compound, symmetry, system, method, remark, result, experimental value
fergusonite yttrium niobate, "C2/c, #15", "under uniaxial strain of -2.4% in the [100] direction, other dimensions fixed", DFT-PBEsol, -, "energy relative to the unstrained cell 6.159 meV/atom; uniaxial stress, positive in tension -6.831 GPa", -
orthorhombic CsNiRhF6, "Imma, #74", -, PBE+U, -, lattice constant a 7.381 Å; lattice constant b 7.431 Å; lattice constant c 10.59 Å, -
trigonal K3AgCr2O8, "P-3m1, #164", -, DFT-PBE, doubtful, hole mass (harmonic mean over directions) 5.334 m_e, -
rhombohedral LiInPI, "R3m, #160", -, DFT-PBEsol, -, lattice constant a 4.058 Å; lattice constant c 20.51 Å; density 4.762 g/cm³; mean distance to the nearest neighbour 2.699 Å; shortest distance from P to its first shell of neighbours 2.531 Å; longest distance from P to its first shell of neighbours 2.531 Å, -
β-indium monoselenide, -, "biaxial ε_∥ = +1.6%, (0001) plane", DFT-PBEsol, -, theoretical band gap 0.00 eV, "unstrained InSe (P63/mmc): band gap = 1.34 eV (12 K, photoluminescence)"
tetragonal Mg2SSe, "P-4m2, #115", "biaxial ε_∥ = +2.4%, (001) plane", HSE06@PBE, -, theoretical band gap 3.63 eV, -
Ga5AlN6, P3m1, +2.4% biaxial strain in the (0001) plane, MACE-MPA-0 (machine-learned potential), -, "energy relative to the unstrained cell 15.88 meV/atom; mean in-plane stress, positive in tension 8.891 GPa", -
cubic Co3Fe, "Pm-3m, #221", -, LAK, -, theoretical band gap 0.00 eV, -
hexagonal YCo5, "P6/mmm, #191", "biaxial ε_∥ = +0.75%, (0001) plane", PET-OMat-S (machine-learned potential), -, volume 13.8 Å³ per atom, unstrained YCo5 (P6/mmm): volume = 14.02 Å³/atom (diffraction)
trigonal ScGa4AlN6, "P3m1, #156", -, PET-MAD-S 1.6 (machine-learned potential), -, formation energy -1.00 eV per atom, -
trigonal lanthanum scandate (LaScO3), "P3m1, #156", at the lattice parameters of LaYO3, HSE03, -, theoretical band gap 4.70 eV, unstrained LaScO3 (Pnma): band gap = 6.0 eV (onset of optical conductivity)
NiC3P4, I-42m, at 4 GPa, DFT (LDA), -, volume 10.7 Å³ per atom, -
tetragonal In3Al2P5, "I-4m2, #119", "biaxial ε_∥ = -2%, (001) plane", PET-OMat-S (machine-learned potential), -, volume 23.5 Å³ per atom, -
tetragonal LaBiAl2O6, "I-42m, #121", -, SevenNet-l3i5 (machine-learned potential), without LO-TO splitting, highest zone-center phonon 717 cm⁻¹, -
orthorhombic ZrTi2N3, "Immm, #71", "biaxial ε_∥ = -3%, (001) plane", r2SCAN+rVV10, -, density of states within about 0.2 eV of the Fermi level 0.397 states/eV per atom, -
tetragonal germanium disulfide (GeS2), "I-42d, #122", uniaxial strain ∥ [110]: +2%, HSE06@PBE, -, theoretical smallest direct gap 3.604 eV, -
ZnTiO3, C2/m, -, DFT-PBE, -, electron effective mass 1.45 electron masses, -
orthorhombic W3Ge2Si4, "Fmm2, #42", "biaxial ε_∥ = -0.8%, (010) plane", TPSS, doubtful, density of states within about 0.2 eV of the Fermi level 0.102 states/eV per atom, -
tetragonal SrCaTi2O6, "P4mm, #99", "biaxial ε_∥ = +1.2%, (001) plane", DFT-r2SCAN, doubtful, electron effective mass 0.61 electron masses, -
Hf3SiO8, Immm, "-2.25% biaxial strain in the (100) plane, other dimensions held", HSE06@PBE, -, theoretical smallest direct gap 4.708 eV, -
orthorhombic TaNbN2, "Pmm2, #25", "(100) in-plane biaxial strain of +2.4%, no out-of-plane cell relaxation", DFT-PBE, -, mean distance to the nearest neighbour 2.262 Å; shortest distance from Ta to its first shell of neighbours 2.244 Å; longest distance from Ta to its first shell of neighbours 2.269 Å, -
trigonal WMoSeTe3, "P3m1, #156", pressurized to 2 GPa, rev-vdW-DF2, -, lowest optical phonon at the zone centre (negative if imaginary) 30.79 cm⁻¹, -
Ag5CuGaSn, Pmm2, -, DFT-PBE, -, density of states within about 0.2 eV of the Fermi level 0.272 states/eV per atom, -
rhombohedral CsO3Cl, "R3m, #160", at the lattice parameters of RbO3Cl, DFT-PBEsol, -, bulk modulus 27 GPa, -